Within revTPSS, hcp lanthanum (biaxially strained by -2.25% in the (101̄0) plane) (remark: doubtful) is found to have an average Fermi velocity of 3.083 10⁵ m/s.
TaTi₂C₃ [P3̄m1] was studied in r2SCAN meta-GGA, where its ρλ figure of merit for c-axis transport equals 11.33 10⁻¹⁶ Ω m².
tantalum metal [Im3̄m] was studied in DFT (PBEsol), where its lattice parameter along the a axis equals 3.280 Å, its theoretical density equals 17.03 g/cm3, its mean NN distance equals 2.841 Å and its average distance from Ta to its 8 nearest neighbors equals 2.841 Å. Measurements on it find a = 3.303 Å (bcc, bulk) and a density of 16.654 g/cm³ (given as specific gravity).
Within DFT (PBE), gamma-vanadium dihydride [Fm3̄m] is found to have a volume per atom of 6.3 Å³/atom. In the lab, VH2 (Fm-3m) shows a volume of 6.49 Å³/atom (diffraction).
Within PET-OMAD-S (machine-learned potential), CdZn2S3 [P3m1] is found to have an average κL at 300 K of 11.38 W/(m K), a 300 K lattice thermal conductivity (LTC) transverse to the c axis of 12.00 W/(m K), a c-axis phonon thermal conductivity κph at T = 300 K of 10.14 W/(m K) and a κl,avg (300 K, no isotope scattering) of 12.04 W/(m K).
Within LAK, ScAlN₂ [R3m] (remark: doubtful) is found to have a hole effective mass (harmonic mean over directions) of 4.246 mₑ.
Within PET-OMat-S (machine-learned potential), NbTiMo₂ [Cmmm] is found to have a compression modulus of 187 GPa.
Within DFT-LDA, AgCuAl [P3m1] is found to have an ab-plane ρ × λ of 8.756 10⁻¹⁶ Ω m² and a ρλ figure of merit for c-axis transport of 9.016 10⁻¹⁶ Ω m².
LiBaBi [P6₃/mmc] was studied in PET-OMAD-S (machine-learned potential), where its elastic stiffness c44 equals 23.14 GPa, its isotropic Poisson ratio (VRH) equals 0.196, its longitudinal sound velocity vl (polycrystalline) equals 2.996 km/s, its vt (polycrystal) equals 1.842 km/s and its Debye temperature ΘD from the average sound velocity equals 190.1 K.
Within DFT (PBEsol), CaF2 [Fm-3m] is found to have a lattice parameter along the a axis of 5.427 Å, a theoretical density of 3.245 g/cm3, a mean NN distance of 2.350 Å, a minimum first-shell coordination distance d_min of F of 2.350 Å and a maximum first-shell bond length around fluorine of 2.350 Å. In the lab, CaF2 (Fm-3m) shows a = 5.46 Å (host lattice for dilute Eu2+ doping) and a density of 3.18 g/cm³ (cubic, 293 K).
Within EAM (force field), Ag3Pd [Pm-3m] is found to have a mixing enthalpy (reference states: Ag and Pd, both in space group Fm3̄m) of 60.54 meV per atom.
Within DFT (PBE), zinc(II) selenide (biaxially strained by -1% in the (001) plane) is found to have a volume per atom of 23.4 Å³/atom. As measured, unstrained ZnSe (F-43m) has a volume of 22.76 Å³/atom (diffraction).
LuVS4 [I41/amd] was studied in DFT (PBEsol), where its calculated min. direct gap equals 0.651 eV.
Within DFT (PBEsol), sodium indate [R3̄m] (remark: without LO-TO splitting) is found to have a highest-frequency Γ mode without LO–TO splitting of 474 cm⁻¹.
MgZnO₂ [P3m1] (biaxially strained by -2% in the (0001) plane) was studied in DFT (PBEsol), where its compression modulus equals 144 GPa.
YP [Fm-3m] was studied in BLYP, where its calculated band gap equals 0.00 eV. In the lab, it shows a band gap of 1.0 eV.
Within PET-OMAD-S (machine-learned potential), trititanium aluminide [P6₃/mmc] (4.5 GPa) is found to have a volume per atom of 15.5 Å³/atom. In experiments on Ti3Al (P63/mmc) at ambient pressure, the volume is 16.72 Å³/atom (300 K, diffraction).
Within DFT (PBEsol), NiMo [Pm3̄m] is found to have an electronic DOS in a window of about ±0.2 eV centered on the Fermi energy of 1.527 states/eV per atom, a free-carrier plasma energy averaged over all directions of 6.832 eV and a direction-averaged ρλ of 4.424 10⁻¹⁶ Ω m².
ferroelectric LiNbO3 [R3c] (at 16 GPa) was studied in DFT (PBEsol), where its CBM effective mass equals 1.07 mₑ.
Within DFT (PBEsol), Ag₃Sn [Pm3̄m] is found to have a theoretical density of 10.08 g/cm3, a mean NN distance of 2.953 Å, a lattice parameter along the a axis of 4.177 Å and a ⟨d⟩ from the Sn site to its 12 NNs of 2.953 Å. In the lab, Ag3Sn (Cu3Ti type (oP8), Pmmn) shows a density of 9.93 g/cm³.
Sr₃Al₂Si₂ [Immm] was studied in MACE-MPA-0 (machine-learned potential), where its volume per atom equals 27.6 Å³/atom. In experiments on it, the volume is 26.64 Å³/atom (diffraction).
Heusler ScNi2Sn [Fm-3m] was studied in DFT (PBEsol), where its elastic stiffness c44 equals 80.81 GPa, its isotropic Poisson ratio (VRH) equals 0.323, its longitudinal sound velocity vl (polycrystalline) equals 5.281 km/s, its vt (polycrystal) equals 2.699 km/s and its Debye temperature ΘD from the average sound velocity equals 367.2 K.
Within DFT-LDA, rock-salt barium telluride (+0.75% strain applied along the [110] axis) is found to have a hole effective mass (harmonic mean over directions) of 0.334 mₑ, an E(ε) − E(0) of 0.268 meV per atom and an applied uniaxial stress (σ > 0 for tension) of 0.279 GPa.
B3 beryllium selenide was studied in PET-OMAD-S (machine-learned potential) (remark: without LO-TO splitting), where its highest-frequency Γ mode without LO–TO splitting equals 507 cm⁻¹. As measured, BeSe (F-43m) has a highest zone-centre phonon of 501 cm⁻¹ (film, Raman scattering).
In₃BP₄ [P4̄3m] was studied in rSCAN, where its volume per atom equals 21.5 Å³/atom.
zircon-type hafnium orthosilicate was studied in PBE0@PBE, where its calculated band gap equals 8.19 eV. When HfSiO4 (amorphous) is measured, the band gap is 6.0 eV.
Within r2SCAN meta-GGA, ZrLi [Pm3̄m] (with the lattice vectors of ZrRu) is found to have a dimensionless electron–phonon coupling λel-ph of 0.665 and an electron MFP at 300 K of 3.105 nm.
Within r2SCAN meta-GGA, fcc strontium (remark: doubtful) is found to have an isotropic Poisson ratio (VRH) of 0.290. Experimentally, Sr (Fm-3m) has a Poisson's ratio of 0.28 (fcc, polycrystal, derived from measured elastic moduli).
LiBePS4 [I-4] was studied in DFT (PBEsol), where its CBM effective mass equals 1.34 mₑ.
Sc₄C₃ [R3̄m] was studied in DFT (PBEsol), where its enthalpy of formation equals -0.35 eV per atom.
beta-magnesium arsenide [P3̄m1] was studied in PET-OMat-S (machine-learned potential), where its volume per atom equals 21.6 Å³/atom. Measurements on Mg3As2 (Pn-3m) find a volume of 22.70 Å³/atom (diffraction).
GaBP₂ [P4̄m2] (with the lattice vectors of GaBAs₂) was studied in HSE06 hybrid DFT, where its calculated band gap equals 1.44 eV.